With M06-SX, we obtain for trigonal Sn3Cd3Se5Te (No. 156) a calculated Eg of 0.16 eV.

Calculations on MgMnSi (P4/nmm) (+1.2% uniaxial strain along [001]) with rVV10 yield a V/N of 15.7 A^3/atom.

With HISS, we obtain for orthorhombic Ge2C3 (No. 74) a calculated Eg of 0.00 eV.

Calculations on rhombohedral Sc4RhCo2Ag (No. 166) with DFT-HSE06 yield a calculated Eg of 0.00 eV.

Calculations on monoclinic La2W2C3 (No. 12) with SCAN yield an electronic density of states near the Fermi level (within about 0.2 eV) of 0.314 states/eV per atom.

Calculations on tetragonal HfZr3Pt4Pd8 (No. 139) with PET-OMat-S (machine-learned potential) yield an elastic constant C44 of 100.1 GPa, a Poisson's ratio (Voigt–Reuss–Hill average) of 0.301, a polycrystalline longitudinal elastic wave velocity vl of 4.744 km s⁻¹, a speed of sound (shear waves, polycrystal) of 2.531 km s⁻¹ and a Debye temperature (elastic) of 331.8 K.

Calculations on orthorhombic WAs (No. 62) with CHGNet 0.3.0 (machine-learned potential) yield a K0 of 122 GPa.

Calculations on hexagonal Mo2Co3Ni3 (No. 187) with PET-OMat-S (machine-learned potential) yield an elastic constant C44 of 94.36 GPa, a Poisson's ratio (Voigt–Reuss–Hill average) of 0.302, a polycrystalline longitudinal elastic wave velocity vl of 6.280 km s⁻¹, a speed of sound (shear waves, polycrystal) of 3.347 km s⁻¹ and a Debye temperature (elastic) of 491.5 K.

Calculations on orthorhombic Y4SiPTeSe (No. 74) (C2/m order with 100% unlike pairs) with r²SCAN+SOC (remark: doubtful: it includes the strain energy of another functional's geometry) yield a ΔE relative to the P2/m configuration of 74.57 meV per atom.

Experiment gives unstrained CaGeO3 (P-1) a volume of 14.31 Å³/atom (diffraction). Calculations on CaGeO3 wollastonite (No. 2) (+2.4% biaxial strain in the (001) plane) with DFT-PBEsol yield a V/N of 14.9 A^3/atom.

Calculations on BaSrPb (P4/nmm) with SCAN yield an E_form of -0.72 eV/atom.

Calculations on NaLiRaSnS4 (I-4) with DFT-PBEsol yield a median optical excitation energy of 5.824 eV.

Calculations on AuRhSe2 (P63/mmc) with DFT-HSE06 yield a V/N of 21.9 A^3/atom.

Calculations on trigonal W2VS5Te (No. 156) with vdW-DF2 yield a calculated Eg of 0.00 eV.

Calculations on rhombohedral CrNiF6 (No. 148) (-3% biaxial strain in the (0001) plane) with DFT-HSE06 yield a V/N of 11.7 A^3/atom.

Calculations on tetragonal Na2TlNbO4 (No. 121) (+2% biaxial strain in the (110) plane) with DFT-r2SCAN yield a V/N of 16.7 A^3/atom.

Calculations on Pb3GeO5 (P-43m) with rSCAN yield an E_form of -1.33 eV/atom.

Calculations on Mo3B2 (P4/mbm) with mBEEF yield a V/N of 11.2 A^3/atom.

Calculations on tetragonal LiKSO4 (No. 82) with DFT-PBEsol yield an E_form of -1.98 eV/atom.

With HSE06+D3, we obtain for monoclinic C14H24Ge2 (No. 12) an average of the 4 shortest interatomic distances from the Ge site of 1.934 Å.

With MS0, we obtain for monoclinic InBi (No. 10) (P2/m order with 50% unlike pairs) an electronic density of states near the Fermi level (within about 0.4 eV) of 0.460 states/eV per atom.

Calculations on tetragonal HfCr4Zn3 (No. 123) (on the lattice of HfCr4Al3) with DFT-PBEsol yield an elastic constant C13 of 85.47 GPa, an elastic constant C33 of 155.3 GPa, an elastic constant C44 of 90.02 GPa, a highest spin magnetic moment among all atomic sites of 3.104 μ_B, a Poisson's ratio (Voigt–Reuss–Hill average) of 0.258 and a polycrystalline longitudinal elastic wave velocity vl of 4.949 km s⁻¹.

Calculations on Ca2B2SiO7 (P-421m) with DFT (LDA) (remark: doubtful) yield a direction-averaged hole mass mh (harmonic mean) of 3.362 m₀.

With HSE06+D3, we obtain for beta-GaS (+6.75% shear strain between [11-20] and [1-100]) an average distance from each atom to its closest neighbor of 2.306 Å, a shortest S–X distance (X in the first shell) of 2.306 Å and a maximum distance from S to its first-shell neighbors of 2.350 Å.